Calculated properties

According to HSEsol, Pd4Cu5 in Immm has a volume of 12.9 Å³/atom.
According to GGA-PBEsol, Cd2K2SSeTe in Cm has a volume of 30.9 Å³/atom.
According to EAM (force field), Ta5W3 in R32 ([0001] axis strained uniaxially by +1%) has a volume of 17.5 Å³/atom.
Experimentally, PdSe (P42/mbc) has a volume of 19.50 Å³/atom (153 K, diffraction). According to LDA, PdSe in P6_3/mmc has a volume of 17.5 Å³/atom.
According to PET-OMAD-S (machine-learned potential), H3LiNa2O3W in R3 has a volume of 12.3 Å³/atom.
In the lab, unstrained C5FeO5 (C2/c) shows a volume of 16.01 Å³/atom (diffraction). According to rVV10, C5FeO5 in C2/c (+1% isotropic strain within the (001) plane) has a volume of 15.3 Å³/atom.
Experiment gives CuLaO3 (R-3c) a volume of 11.54 Å³/atom (diffraction). According to r²SCAN, rhombohedral CuLaO3 has a volume of 11.5 Å³/atom.
At the PET-OMAD-S (machine-learned potential) level, AgAl3Au2In in Amm2 shows a volume of 17.5 Å³/atom.
At the r2SCAN+D3(BJ) level, C2H2N2O in Pnma (remark: doubtful: it relaxed to a cell whose proportions differ from the given one's by over 8%) shows a volume of 10.8 Å³/atom.
At the Stillinger-Weber (force field) level, CdHgSeTe in P3m1 shows a volume of 30.8 Å³/atom.
According to r²SCAN, MoTaTi2 in P4/mmm has a volume of 16.7 Å³/atom.
When unstrained O4PSc (I41/amd) is measured, the volume is 10.43 Å³/atom (diffraction). At the r²SCAN level, zircon-type O4PSc ([100] axis strained uniaxially by +2.4%) shows a volume of 10.7 Å³/atom.